BaNa4P2 (space group R-3m, rhombohedral); DFT-HSE06; theoretical electronic band gap: 1.60 eV
LaLuSe3 (space group Cmcm); DFT-HSE06; theoretical electronic band gap: 1.18 eV
Mn5SbTe8 (space group R-3m); DFT-HSE06; theoretical electronic band gap: 0.67 eV
HgLi2Se4TeY2 (space group P3m1, trigonal); r2SCAN+D4; theoretical electronic band gap: 0.48 eV
Sc4N2S3 (space group Pnnm); DD-RSH-CAM; theoretical electronic band gap: 2.43 eV
AgCd2Pd (space group P4/mmm, tetragonal); DFT-r2SCAN; theoretical electronic band gap: 0.00 eV
CoCs2F6Pd (space group R-3m, rhombohedral); r2SCAN+U; theoretical electronic band gap: 1.77 eV
Ag2BaBi2Ca (space group P-3m1, trigonal); HSE06+D3; theoretical electronic band gap: 0.09 eV
elpasolite BiF6KRb2; DFT-r2SCAN; theoretical electronic band gap: 5.28 eV
rubidium hexafluorohafnate (space group I4/m, tetragonal); PBE0; theoretical electronic band gap: 9.48 eV
Sr4ScSbS4 (space group I4/m); DFT-HSE06; theoretical electronic band gap: 1.58 eV
Cl3LiV (space group P-31m, trigonal); r2SCAN+U+rVV10; theoretical electronic band gap: 2.95 eV
Sr2Pm4H2O7 (space group C2/m); DFT-HSE06 (remark: 4f levels left out); theoretical electronic band gap: 4.10 eV
Co2O6Sr3 (space group Imm2, orthorhombic); r2SCAN+U; theoretical electronic band gap: 1.34 eV
Nd2S5Sn (space group Pbam, orthorhombic); DFT-HSE06 (remark: 4f levels left out); theoretical electronic band gap: 0.62 eV
Cu2Ni3O8 (space group C2/m, monoclinic); r2SCAN+U; theoretical electronic band gap: 0.00 eV
defect chalcopyrite cadmium thioaluminate; DFT-HSE06; theoretical electronic band gap: 3.94 eV; vs experimental value: band gap = 3.82 eV (single crystal, 295 K, transmittance and reflectance)
B2Ir3Yb (space group P6/mmm, hexagonal); DFT-PBE; theoretical electronic band gap: 0.00 eV
Sr2Br3 (space group R3); HSEsol; theoretical electronic band gap: 1.43 eV
AgCs2F6Tl (space group R-3m, rhombohedral); DFT-r2SCAN; theoretical electronic band gap: 1.49 eV
BaN4SnW (space group I-4, tetragonal); DFT-HSE06; theoretical electronic band gap: 3.15 eV
Al2Na5O8Os (space group C2/m, monoclinic); DFT-r2SCAN; theoretical electronic band gap: 0.78 eV
CaCuP (space group P6_3/mmc, hexagonal); HSEsol; theoretical electronic band gap: 0.47 eV; vs experimental value: CaCuP (hexagonal, planar Cu-P sheets, P63/mmc): band gap = 0.9 eV (film, optical transmission and reflection)
AlPSi (space group Pnma, orthorhombic); LAK; theoretical electronic band gap: 1.51 eV